We ran r²SCAN on Mg6RhIr [Pmm2] and found that its unscreened free-electron (Drude) plasma energy is 4.84 eV, its minimum unscreened ħω_p over polarizations is 4.41 eV, its energy of the lowest-lying plasmon is 13.88 eV, its −Re(ε)/Im(ε) at a wavelength of 633 nm is 0.35, its absorptance averaged over the solar spectrum in the opaque limit is 36 % and its T_vis of a 10 nm film is 26 %.
When AuIn2 [C2/m] is calculated with r²SCAN, the unscreened free-electron (Drude) plasma energy is 6.73 eV, the minimum unscreened ħω_p over polarizations is 5.58 eV, the energy of the lowest-lying plasmon is 10.92 eV, the −Re(ε)/Im(ε) at a wavelength of 633 nm is 0.59, the absorptance averaged over the solar spectrum in the opaque limit is 25 % and the T_vis of a 10 nm film is 13 %.
When MnFeRh4Ga2 [P4/mmm] is calculated with r²SCAN, the unscreened free-electron (Drude) plasma energy is 3.99 eV, the minimum unscreened ħω_p over polarizations is 3.89 eV, the energy of the lowest-lying plasmon is 14.61 eV, the absorptance averaged over the solar spectrum in the opaque limit is 47 %, the T_vis of a 10 nm film is 21 % and the hyperbolic spectral bandwidth Δ(ħω) is 0.00 eV.
When HoFe₂Ge₂ [I4/mmm] is calculated with r²SCAN, the unscreened free-electron (Drude) plasma energy is 3.94 eV, the minimum unscreened ħω_p over polarizations is 3.73 eV, the energy of the lowest-lying plasmon is 16.63 eV, the −Re(ε)/Im(ε) at a wavelength of 633 nm is 0.05, the absorptance averaged over the solar spectrum in the opaque limit is 48 % and the T_vis of a 10 nm film is 33 %.
We ran r²SCAN on Ca₆AuIn₅ [Cmmm] and found that its unscreened free-electron (Drude) plasma energy is 5.17 eV, its minimum unscreened ħω_p over polarizations is 5.12 eV, its energy of the lowest-lying plasmon is 10.70 eV, its −Re(ε)/Im(ε) at a wavelength of 633 nm is 0.72, its absorptance averaged over the solar spectrum in the opaque limit is 32 % and its T_vis of a 10 nm film is 38 %.
When ScTiGa₂ [P4/mmm] is calculated with r²SCAN, the unscreened free-electron (Drude) plasma energy is 4.34 eV, the minimum unscreened ħω_p over polarizations is 3.85 eV, the energy of the lowest-lying plasmon is 14.74 eV, the absorptance averaged over the solar spectrum in the opaque limit is 47 %, the T_vis of a 10 nm film is 25 % and the hyperbolic spectral bandwidth Δ(ħω) is 0.00 eV.
When Y₂Pt₄Ga₃Ge [P4̄m2] is calculated with r²SCAN, the unscreened free-electron (Drude) plasma energy is 3.92 eV, the minimum unscreened ħω_p over polarizations is 2.02 eV, the energy of the lowest-lying plasmon is 14.31 eV, the −Re(ε)/Im(ε) at a wavelength of 633 nm is 0.20, the absorptance averaged over the solar spectrum in the opaque limit is 39 % and the T_vis of a 10 nm film is 30 %.
When Pd₂Au₃Sn₂ [C2/m] is calculated with r²SCAN, the unscreened free-electron (Drude) plasma energy is 5.92 eV, the minimum unscreened ħω_p over polarizations is 5.31 eV, the energy of the lowest-lying plasmon is 11.58 eV, the −Re(ε)/Im(ε) at a wavelength of 633 nm is 0.55, the absorptance averaged over the solar spectrum in the opaque limit is 32 % and the T_vis of a 10 nm film is 25 %.
When PdPt₃In [Pnma] is calculated with r²SCAN, the unscreened free-electron (Drude) plasma energy is 3.35 eV, the minimum unscreened ħω_p over polarizations is 2.85 eV, the energy of the lowest-lying plasmon is 22.46 eV, the −Re(ε)/Im(ε) at a wavelength of 633 nm is 0.31, the absorptance averaged over the solar spectrum in the opaque limit is 33 % and the T_vis of a 10 nm film is 19 %.
When Cu7Ag [P4/mmm] is calculated with r²SCAN, the unscreened free-electron (Drude) plasma energy is 8.76 eV, the minimum unscreened ħω_p over polarizations is 8.49 eV, the −Re(ε)/Im(ε) at a wavelength of 633 nm is 1.4, the absorptance averaged over the solar spectrum in the opaque limit is 18 %, the T_vis of a 10 nm film is 40 % and the mean ε2 over 800–2500 nm (interband only, no Drude term) is 4.1.
When LaPt₂SbAs [P4/nmm] is calculated with r²SCAN, the unscreened free-electron (Drude) plasma energy is 3.85 eV, the minimum unscreened ħω_p over polarizations is 2.51 eV, the energy of the lowest-lying plasmon is 13.18 eV, the absorptance averaged over the solar spectrum in the opaque limit is 46 %, the T_vis of a 10 nm film is 27 % and the hyperbolic spectral bandwidth Δ(ħω) is 0.00 eV.
We ran r²SCAN on Y₂PtB₁₀ [Pbam] and found that its unscreened free-electron (Drude) plasma energy is 3.39 eV, its minimum unscreened ħω_p over polarizations is 2.75 eV, its energy of the lowest-lying plasmon is 19.23 eV, its absorptance averaged over the solar spectrum in the opaque limit is 54 %, its T_vis of a 10 nm film is 36 % and its hyperbolic spectral bandwidth Δ(ħω) is 0.00 eV.
We ran r²SCAN+rVV10 on La₃BiTe₂ [Immm] and found that its unscreened free-electron (Drude) plasma energy is 4.15 eV, its minimum unscreened ħω_p over polarizations is 3.96 eV, its energy of the lowest-lying plasmon is 10.45 eV, its absorptance averaged over the solar spectrum in the opaque limit is 61 %, its T_vis of a 10 nm film is 56 % and its hyperbolic spectral bandwidth Δ(ħω) is 0.00 eV.
When TiV₂AuN [P4/mmm] is calculated with r²SCAN, the unscreened free-electron (Drude) plasma energy is 3.03 eV, the energy of the lowest-lying plasmon is 11.80 eV, the absorptance averaged over the solar spectrum in the opaque limit is 45 %, the T_vis of a 10 nm film is 18 % and the mean ε2 over 800–2500 nm (interband only, no Drude term) is 27.
When Cu₆ZnAl₅ [Immm] is calculated with r²SCAN, the unscreened free-electron (Drude) plasma energy is 6.73 eV, the minimum unscreened ħω_p over polarizations is 6.53 eV, the energy of the lowest-lying plasmon is 16.01 eV, the −Re(ε)/Im(ε) at a wavelength of 633 nm is 0.33, the absorptance averaged over the solar spectrum in the opaque limit is 29 % and the T_vis of a 10 nm film is 11 %.
When Mg₃Pd₅Ag [P6₃/mcm] is calculated with r²SCAN, the unscreened free-electron (Drude) plasma energy is 5.42 eV, the −Re(ε)/Im(ε) at a wavelength of 633 nm is 0.48, the absorptance averaged over the solar spectrum in the opaque limit is 33 %, the T_vis of a 10 nm film is 32 %, the hyperbolic spectral bandwidth Δ(ħω) is 0.00 eV and the mean ε2 over 800–2500 nm (interband only, no Drude term) is 27.
We ran r²SCAN on KHg₂ [Imma] and found that its unscreened free-electron (Drude) plasma energy is 4.23 eV, its minimum unscreened ħω_p over polarizations is 3.85 eV, its energy of the lowest-lying plasmon is 2.11 eV, its photon-energy span of the clear window above the plasmon is 0.31 eV, its absorptance averaged over the solar spectrum in the opaque limit is 50 % and its T_vis of a 10 nm film is 57 %.
When Nb₃Ru₄Zn [P4/mmm] is calculated with r²SCAN, the unscreened free-electron (Drude) plasma energy is 3.45 eV, the energy of the lowest-lying plasmon is 13.67 eV, the absorptance averaged over the solar spectrum in the opaque limit is 41 %, the T_vis of a 10 nm film is 11 %, the hyperbolic spectral bandwidth Δ(ħω) is 0.00 eV and the mean ε2 over 800–2500 nm (interband only, no Drude term) is 35.
When PtCu₄Zn₅ [P4/mmm] is calculated with r²SCAN, the unscreened free-electron (Drude) plasma energy is 7.82 eV, the minimum unscreened ħω_p over polarizations is 7.36 eV, the energy of the lowest-lying plasmon is 13.49 eV, the −Re(ε)/Im(ε) at a wavelength of 633 nm is 2.7, the absorptance averaged over the solar spectrum in the opaque limit is 21 % and the T_vis of a 10 nm film is 51 %.
When Ba2NiP2 [C2/m] is calculated with r²SCAN+rVV10, the unscreened free-electron (Drude) plasma energy is 1.91 eV, the minimum unscreened ħω_p over polarizations is 0.92 eV, the energy of the lowest-lying plasmon is 11.41 eV, the absorptance averaged over the solar spectrum in the opaque limit is 62 %, the T_vis of a 10 nm film is 44 % and the hyperbolic spectral bandwidth Δ(ħω) is 0.12 eV.
We ran r²SCAN on Hf₂Ga₃Al₃ [Pmmm] and found that its unscreened free-electron (Drude) plasma energy is 6.80 eV, its minimum unscreened ħω_p over polarizations is 6.53 eV, its energy of the lowest-lying plasmon is 16.18 eV, its −Re(ε)/Im(ε) at a wavelength of 633 nm is 0.35, its absorptance averaged over the solar spectrum in the opaque limit is 32 % and its T_vis of a 10 nm film is 29 %.
We ran r²SCAN on YHfRh [Imma] and found that its unscreened free-electron (Drude) plasma energy is 3.53 eV, its minimum unscreened ħω_p over polarizations is 3.31 eV, its energy of the lowest-lying plasmon is 14.12 eV, its absorptance averaged over the solar spectrum in the opaque limit is 44 %, its T_vis of a 10 nm film is 24 % and its hyperbolic spectral bandwidth Δ(ħω) is 0.00 eV.
We ran r²SCAN on TaWNi₆ [Pmm2] and found that its unscreened free-electron (Drude) plasma energy is 3.30 eV, its minimum unscreened ħω_p over polarizations is 2.42 eV, its energy of the lowest-lying plasmon is 16.25 eV, its absorptance averaged over the solar spectrum in the opaque limit is 41 %, its T_vis of a 10 nm film is 12 % and its hyperbolic spectral bandwidth Δ(ħω) is 0.00 eV.
When Sc₂Ni₆Si [C2/m] is calculated with r²SCAN, the unscreened free-electron (Drude) plasma energy is 3.26 eV, the minimum unscreened ħω_p over polarizations is 2.58 eV, the energy of the lowest-lying plasmon is 13.70 eV, the −Re(ε)/Im(ε) at a wavelength of 633 nm is 0.26, the absorptance averaged over the solar spectrum in the opaque limit is 37 % and the T_vis of a 10 nm film is 23 %.
When Ni5Zn2B2 [Cmce] is calculated with r²SCAN, the unscreened free-electron (Drude) plasma energy is 3.26 eV, the energy of the lowest-lying plasmon is 14.32 eV, the −Re(ε)/Im(ε) at a wavelength of 633 nm is 0.19, the absorptance averaged over the solar spectrum in the opaque limit is 40 %, the T_vis of a 10 nm film is 25 % and the hyperbolic spectral bandwidth Δ(ħω) is 0.00 eV.
We ran r²SCAN+rVV10 on Ba5SnCl5 [C2/m] and found that its unscreened free-electron (Drude) plasma energy is 2.03 eV, its minimum unscreened ħω_p over polarizations is 1.73 eV, its absorptance averaged over the solar spectrum in the opaque limit is 78 %, its T_vis of a 10 nm film is 70 %, its hyperbolic spectral bandwidth Δ(ħω) is 0.00 eV and its mean ε2 over 800–2500 nm (interband only, no Drude term) is 3.5.
We ran r²SCAN on MgAu₂ZnAl [P3m1] and found that its unscreened free-electron (Drude) plasma energy is 6.14 eV, its minimum unscreened ħω_p over polarizations is 5.89 eV, its energy of the lowest-lying plasmon is 10.90 eV, its absorptance averaged over the solar spectrum in the opaque limit is 40 %, its T_vis of a 10 nm film is 18 % and its hyperbolic spectral bandwidth Δ(ħω) is 0.00 eV.
When SmRu₂B₂ [Fddd] is calculated with r²SCAN, the unscreened free-electron (Drude) plasma energy is 2.90 eV, the minimum unscreened ħω_p over polarizations is 1.95 eV, the energy of the lowest-lying plasmon is 15.88 eV, the absorptance averaged over the solar spectrum in the opaque limit is 48 %, the T_vis of a 10 nm film is 22 % and the hyperbolic spectral bandwidth Δ(ħω) is 0.01 eV.
When La3RuTl [P63/m] is calculated with r²SCAN, the unscreened free-electron (Drude) plasma energy is 1.89 eV, the minimum unscreened ħω_p over polarizations is 1.76 eV, the energy of the lowest-lying plasmon is 10.18 eV, the −Re(ε)/Im(ε) at a wavelength of 633 nm is 0.22, the absorptance averaged over the solar spectrum in the opaque limit is 41 % and the T_vis of a 10 nm film is 28 %.
When La₄RhAl₁₂ [Im3̄m] is calculated with r²SCAN, the unscreened free-electron (Drude) plasma energy is 3.35 eV, the energy of the lowest-lying plasmon is 14.09 eV, the −Re(ε)/Im(ε) at a wavelength of 633 nm is 0.02, the absorptance averaged over the solar spectrum in the opaque limit is 39 %, the T_vis of a 10 nm film is 17 % and the mean ε2 over 800–2500 nm (interband only, no Drude term) is 40.
In the lab, NbSe2 (P63/mmc) shows a plasma energy of 1.21 eV (along c, from the integrated optical conductivity, on a single crystal). When 3R-NbSe₂ is calculated with r²SCAN+rVV10, the unscreened free-electron (Drude) plasma energy is 1.42 eV, the minimum unscreened ħω_p over polarizations is 1.00 eV, the energy of the lowest-lying plasmon is 20.66 eV, the threshold photon energy ħω_ib for interband absorption is 1.04 eV, the absorptance averaged over the solar spectrum in the opaque limit is 66 % and the T_vis of a 10 nm film is 47 %.
We ran r²SCAN on CuSb₂ [Pnnm] and found that its unscreened free-electron (Drude) plasma energy is 6.16 eV, its minimum unscreened ħω_p over polarizations is 5.68 eV, its energy of the lowest-lying plasmon is 15.70 eV, its −Re(ε)/Im(ε) at a wavelength of 633 nm is 0.74, its absorptance averaged over the solar spectrum in the opaque limit is 27 % and its T_vis of a 10 nm film is 16 %.